- LiAg₃Sr₄As₄ [I4̄2m, no. 121]: LDA V/N 22.6 Å^3/atom
- ThTlInF₆ [P6̄, no. 174]: SCAN+rVV10 V/N 16.9 Å^3/atom
- SrVAsO₆ [P312, no. 149]: PET-OMat-S (machine-learned potential) V/N 13.2 Å^3/atom
- SnGe [P3m1, no. 156], at p = 1.5 GPa: r2SCAN-L V/N 28.4 Å^3/atom
- VGeO₄ [I4̄, no. 82], uniaxially strained by -3% along [001]: PET-OMat-S (machine-learned potential) V/N 19.1 Å^3/atom
- HfTi₂S₆ [P3̄1m, no. 162]: PET-MAD-S 1.6+D3(BJ) (machine-learned potential) V/N 20.1 Å^3/atom
- Ba₂Ca₈ZnCd [I4/mmm, no. 139]: r2SCAN+SOC V/N 40.3 Å^3/atom
- Hf5Pd [P4/mmm]: HSE06 V/N 21.3 Å^3/atom
- rhombohedral perovskite LaCuO₃: AM05 V/N 11.3 Å^3/atom [observed: volume = 11.54 Å³/atom (diffraction)]
- InAl3Sb4 [P-43m]: r2SCAN V/N 30.8 Å^3/atom
- Be₂SnGeSb₂As₂ [C2, no. 5]: r2SCAN V/N 23.9 Å^3/atom
- Pb₄MgS₃Se₂ [I4mm, no. 107]: r2SCAN V/N 26.4 Å^3/atom